Crystal  Space group  Theory  Total magnetic moment per atom [Bohr magnetons per atom]  experiment
UAlBa2O6  #225  r²SCAN+U  0.00  -
Na2CaPaS4  P2/m  r²SCAN  0.00  -
MoCoSr2O6  #2  r²SCAN+U  0.00  -
ZnCoSc3  #69  r²SCAN  0.00  -
Al3MoTi2  #65  r²SCAN  0.05  -
IrCo4Ti  #216  r²SCAN  1.16  -
VSc3Na4Se8  #166  r²SCAN  0.00  -
NpMnY2O8  #12  r²SCAN  0.00  -
Ni2MgPuAs2  #164  r²SCAN  0.00  -
VKSbI6  #149  r²SCAN+U+rVV10  0.00  -
ordered Ba0.05Sr0.2Ca0.75  #123  r²SCAN  0.00  -
ZnMn4SiC2  #187  r²SCAN  0.00  -
Al2Sc6O  #225  r²SCAN  0.00  -
RuMn4V5  #123  r²SCAN  0.04  -
CuCe2CsS4  #63  r²SCAN+rVV10  0.12  -
plutonium antimonide (PuSb)  #123  r²SCAN+rVV10  0.00  PuSb (Fm-3m): saturation moment per atom 0.34 μB (single crystal, 5 K, SQUID magnetization)